* MnK2F5 (space group C2/c): r²SCAN+U+rVV10 computed direct gap E_g^dir 2.23 eV
* CrAsO4 (space group Cmcm): r²SCAN+U ΔH_f -1.81 eV/atom [experiment: CrAsO4 (phase not stated): formation enthalpy -1062.1 kJ/mol (298.15 K)]
* Mg2SrN2 (space group P-3m1): HSE computed electronic band gap 2.91 eV
* Be2Fe5P (space group Ima2): r²SCAN largest site-resolved magnetic moment 2.60 μ_B, saturation magnetization 1.63 T, magnitude of the spin polarization at the Fermi level 34 %, energetic preference for ferromagnetism over the lowest-lying alternative ordering 82 meV per magnetic atom
* CrFeCs2Cl6 (space group C2/m): r²SCAN+U ΔH_f -1.75 eV/atom
* Cr3F8 (space group Cmmm): r²SCAN+U average volume per atom 16.3 Å^3/atom
* LiBi2OsO6 (space group P21/c): r²SCAN computed electronic band gap 0.96 eV
* Fe2NiGa (space group Imma): GGA-PBE ρ 8.36 g/cc, energy relative to competing phases 17 meV atom⁻¹, atomisation energy per atom 4.49 eV/atom, total density of states (TDOS) at E_F 0.54 per eV per atom
* CNI (space group R3m): HSE06+D3 computed electronic band gap 5.56 eV
* Be2LaC2 (space group P4/mbm): r²SCAN ΔH_f -0.07 eV/atom
* Al2NiAc (space group Cmcm): r²SCAN total magnetic moment per atom 0.00 μB per atom
* SnBeF4 (space group P2/c): rev-vdW-DF2 average volume per atom 14.8 Å^3/atom
* LuCsO2 (space group P3121): r²SCAN ΔH_f -2.77 eV/atom
* Ni7Nb3B2 (space group R-3m): r²SCAN total magnetic moment per atom 0.00 μB per atom
* AlF3 (space group P4132): r²SCAN average volume per atom 12.3 Å^3/atom [experiment: AlF3 (R-3c): volume 10.90 Å³/atom (diffraction)]
* AuAlS2 (space group I-42d): HSE computed direct gap E_g^dir 1.91 eV
* SrCa2UN4 (space group Fmm2): r²SCAN average volume per atom 15.7 Å^3/atom
* VBeRbO4 (space group F-43m): HSE computed direct gap E_g^dir 5.12 eV
* TaThN3 (space group Pnma): r²SCAN+rVV10 ΔH_f -1.78 eV/atom
* TaF5 (space group I4/m): r²SCAN+U ΔH_f -3.42 eV/atom [experiment: TaF5 (C2/m): formation enthalpy -1904 kJ/mol (298 K, fluorine bomb calorimetry)]
* Bi2MgSrCs2 (space group P21/m): r²SCAN+rVV10 ρ 5.49 g/cc, energy relative to competing phases 74 meV atom⁻¹, atomisation energy per atom 2.44 eV/atom
* Cs2SiBr6 (space group Fm-3m): HSE computed direct gap E_g^dir 2.71 eV
* CdCs2I4 (space group P4/nbm): r²SCAN+rVV10 computed direct gap E_g^dir 3.14 eV
* Fe2SiS4 (space group Fd-3m): r²SCAN ΔH_f -0.55 eV/atom
* CsReF6 (space group R-3m): GGA-PBE average volume per atom 20.4 Å^3/atom [experiment: CsReF6 (R-3): volume 18.11 Å³/atom (diffraction)]
* Ga2La (space group P6/mmm): r²SCAN ρ 6.44 g/cc, energy relative to competing phases -73 meV atom⁻¹, atomisation energy per atom 4.02 eV/atom, total density of states (TDOS) at E_F 0.45 per eV per atom
* YbCoIn5 (space group P4/mmm): r²SCAN ρ 8.73 g/cc, energy relative to competing phases 2 meV atom⁻¹, atomisation energy per atom 2.96 eV/atom, total density of states (TDOS) at E_F 0.43 per eV per atom
* SbN2S2Cl5 (space group C2/m): r²SCAN+D4 ρ 2.22 g/cc, energy relative to competing phases 284 meV atom⁻¹
* MnNiBi2O6 (space group C2/c): r²SCAN+U ΔH_f -1.50 eV/atom
* MnNiO3 (space group Cmcm): r²SCAN+rVV10 ΔH_f -1.58 eV/atom
* UMnSiO (space group P4/nmm): r²SCAN+rVV10 largest site-resolved magnetic moment 3.30 μ_B, saturation magnetization 0.00 T, magnitude of the spin polarization at the Fermi level 0.0 %, energetic preference for ferromagnetism over the lowest-lying alternative ordering -129 meV per magnetic atom
* Pd4Co (space group I4/m): r²SCAN ρ 11.15 g/cc, atomisation energy per atom 4.22 eV/atom, total density of states (TDOS) at E_F 1.009 per eV per atom